Q: What does Stillinger-Weber (force field) give for ordered CdSe$_{0.5}$Te$_{0.5}$ (R3m)?
A: The atomic volume is 31 Å^3/atom.

Q: What does DFT (PBEsol) give for Li$_3$La$_3$Sb$_4$ (I$\bar{4}$3d)?
A: The atomic volume is 24 Å^3/atom.

Q: What does DFT (LDA) give for Sn$_2$MnO$_2$Cl$_2$ (C2/m) (moments aligned in the same direction)?
A: The atomic volume is 19 Å^3/atom.

Q: What does DFT (LDA) give for Be5Fe (F-43m) (-3% uniaxial strain along [001])?
A: The atomic volume is 8 Å^3/atom.

Q: What does DFT (PBEsol) give for Heusler NbCo2Al (Fm-3m) (-1.5% uniaxial strain along [001])?
A: The atomic volume is 13 Å^3/atom.

Task: estimate the DFT (r2SCAN) result for Mn$_4$WV (P$\bar{3}$m1).
Answer: atomic volume 12 Å^3/atom

Task: estimate the DFT (LDA) result for ZnHgCdSe$_3$ (P3m1).
Answer: atomic volume 25 Å^3/atom

Q: What does DFT (r2SCAN) give for Cr4AgZnTe8 (F-43m)?
A: The atomic volume is 27 Å^3/atom.

Q: What does DFT (r2SCAN) give for AlCuTi$_2$ (P2$_1$/m) (-2.4% uniaxial strain parallel to [100])?
A: The atomic volume is 15 Å^3/atom.

Task: estimate the DFT (r2SCAN) result for hexagonal zinc metatitanate (-0.5% uniaxial strain parallel to [0001]).
Answer: atomic volume 10 Å^3/atom

Q: What does PET-OMat-S (machine-learned potential) give for MnBa$_2$Se$_4$ (Fmmm) (-2% uniaxial strain parallel to [100]) (remark: not the ground state)?
A: The atomic volume is 29 Å^3/atom.

Task: estimate the r²SCAN+D4 result for Bi$_2$Hg$_3$S$_2$Cl$_8$ (C2/m).
Answer: atomic volume 27 Å^3/atom
Experiment gives it a volume of 26.40 Å³/atom (293 K, diffraction).

Q: What does DFT (r2SCAN) give for Sn$_6$S$_5$ (C2/m)?
A: The atomic volume is 25 Å^3/atom.

Task: estimate the r²SCAN-L result for AuPb (P63/mmc).
Answer: atomic volume 26 Å^3/atom

Task: estimate the DFT (r2SCAN) result for Ga$_3$Cu$_2$NiZrSc$_2$ (Cm).
Answer: atomic volume 16 Å^3/atom

Task: estimate the PET-OMAD-S (machine-learned potential) result for Al$_{12}$Hf (Fm$\bar{3}$m).
Answer: atomic volume 24 Å^3/atom